At the r2SCAN level, Hf3Nb2N5 [R-3m] (-1% uniaxial strain along [1-100]) shows a c of 39.00 angstrom, a ρ of 11.80 g/cm³, an avg. NN distance r_NN of 2.220 angstrom, a minimum first-shell distance around Nb of 2.224 angstrom, a first-shell Nb bond distance (max.) of 2.235 angstrom and a mean ε_trans of 0.294 %.
According to PBEsol, WCoGe [P-62m] (-2% biaxial strain in the (10-10) plane) has a c of 3.746 angstrom, a ρ of 13.47 g/cm³, an avg. NN distance r_NN of 2.373 angstrom, a minimum first-shell distance around W of 2.509 angstrom, a first-shell W bond distance (max.) of 3.188 angstrom and a strain perpendicular to the (101̄0) plane of 2.315 %.
According to PBEsol, tetragonal Fe₂CoNi [P4/mmm, #123] (under uniaxial strain of -1.5% in the [100] direction) has a c of 3.448 angstrom, a ρ of 8.854 g/cm³, an avg. NN distance r_NN of 2.460 angstrom, a minimum first-shell distance around Fe of 2.460 angstrom, a first-shell Fe bond distance (max.) of 2.497 angstrom and a mean ε_trans of 0.502 %.
According to PBE, Ba6In5N [R-3c] (-1.2% biaxial strain in the (11-20) plane) has a c of 44.14 angstrom, a ρ of 5.374 g/cm³, an avg. NN distance r_NN of 2.905 angstrom, a minimum first-shell distance around N of 2.765 angstrom, a first-shell N bond distance (max.) of 2.795 angstrom and a strain perpendicular to the (112̄0) plane of 1.129 %. Measurements on unstrained Ba6In5N (R-3c) find a = 8.234, c = 44.12 Å (293 K, diffraction).